compound  space group  case  theory  remark  calculated smallest direct gap [eV]  measured
Bi4PO4Cl  C2/m  -  HSE  -  0.898  -
Ga3AlAs4  Amm2  -4.5% uniaxial strain along [001], other dimensions held  GGA-PBEsol  -  0.611  Ga0.75Al0.25As (alloy, F-43m): band gap = 1.81 eV (film, 300 K, direct, reflectivity)
SnO2  P4_2/nmc  -  PBE+SOC  -  1.100  SnO2 (P42/mnm): band gap = 3.7 eV (n-type)
GeTe  -  sheet  WC  -  0.761  -
Al3PAs2  I-4m2  on the lattice of Ga3PAs2  LDA  -  1.780  -
Si2GeO6  C222  at 5 GPa  HSE06@PBE  -  6.756  -
In3GaO6  R3  -  GGA-PBEsol  -  1.185  -
BN  P6_3/mmc  -  LDA  -  3.485  BN (hexagonal (h-BN), P63/mmc): smallest direct gap = 6.45 eV (film, doped, 300 K, photocurrent excitation spectroscopy)
β-Si3N4  -  +1.5% biaxial strain in the (11-20) plane  GGA-PBEsol  -  4.176  unstrained Si3N4 (cubic spinel, Fd-3m): band gap = 4.8 eV (powder, soft X-ray absorption and emission spectroscopy)
RbAlSiO4  P6_3  -  mBJ  -  7.495  -
NaLuHf2O6  Pmm2  -  r²SCAN  -  4.250  -
LaYSc2O6  P4/mmm  on the lattice of LaYAl2O6  HSEsol  -  3.813  -
W4S7Te  Cm  +1.6% uniaxial strain along [100]  GLLB-SC  -  1.941  -
SnGeTe2  Cm  -1.5% biaxial strain in the (100) plane  HSE06@PBE  doubtful: the step to a band edge, which was taken from another method's bands, may not hold here  0.372  -
H2HgSnO4  Pmc2_1  -  HSE06@PBE  -  1.726  -
Pb3ZrTi2O9  P4mm  -  HSE  -  3.351  -
Ba3Ti2SnO9  Amm2  -  HSEsol  -  3.833  -
Cd2ZnSTe2  P3m1  -  r2SCAN+D3(BJ)  -  0.350  -
SnBr2  P4_2/mnm  -  SCAN  -  2.021  SnBr2 (Pnma): band gap = 3.5 eV (single crystal, 300 K, optical absorption)
Zn5S4Se  I-4m2  -  HSEsol  -  2.936  -
AlBNAs  P-6m2  -  revPBE+D3(BJ)  -  0.829  -
AuScSn2O6  Pmm2  at 10 GPa  GW (G0W0@PBE)  -  1.677  -
BeLa2P2Te  P-6m2  -  LDA (VWN)  -  1.636  -
LaYAl2O6  R32  at 8 GPa  mBJ  -  5.198  -
tetragonal BaTiO3  -  -  WC  -  2.231  smallest direct gap = 3.05 eV (tetragonal, single crystal, 298 K, from k^2 extrapolation, optical absorption edge)
Zn2Al2O5  P6_3/mmc  -  GGA-PBEsol  -  2.047  -
Sr6CN2Te  P4/mmm  at 4 GPa  GGA-PBEsol  doubtful: the gap is so narrow that the bands may be crossed or inverted  0.080  -
YGa2N3  P-3m1  -  HSEsol  -  2.440  -
KSrCO3F  P-6m2  -  vdW-DF-cx  -  4.157  optical gap = 6.36 eV (single crystal, UV transmission cut-off wavelength)
Sc2GaAlO6  R3  +2.25% shear strain between [0001] and [1-100]  r²SCAN  -  5.124  -
Mg3Se2Te  P63mc  -  GGA-PBEsol  -  1.676  -
Al3B4N7  Cm  at 4 GPa  HSE06@PBE  -  4.401  -